1. CsPbO(CO3) (P1): r²SCAN volume per atom 17.8 Å³ per atom
2. CeAl (Pm-3m): r²SCAN volume per atom 25.6 Å³ per atom
3. Cs2BaOsO6 (Fm-3m): r²SCAN volume per atom 18.3 Å³ per atom
4. LaGdI6 (R3): r2SCAN+rVV10 volume per atom 45.1 Å³ per atom
5. K2Ag4S3 (C2/m): GGA-PBE volume per atom 23.6 Å³ per atom [experimental value: volume 22.82 Å³/atom (diffraction)]
6. cubic BaSO4: r²SCAN volume per atom 16.2 Å³ per atom [experimental value: BaSO4 (Pnma): volume 14.45 Å³/atom (diffraction)]
7. SrSe7O15 (Pc): r2SCAN+rVV10 volume per atom 15.0 Å³ per atom
8. Si3O4F4 (I-42d): r²SCAN volume per atom 48.2 Å³ per atom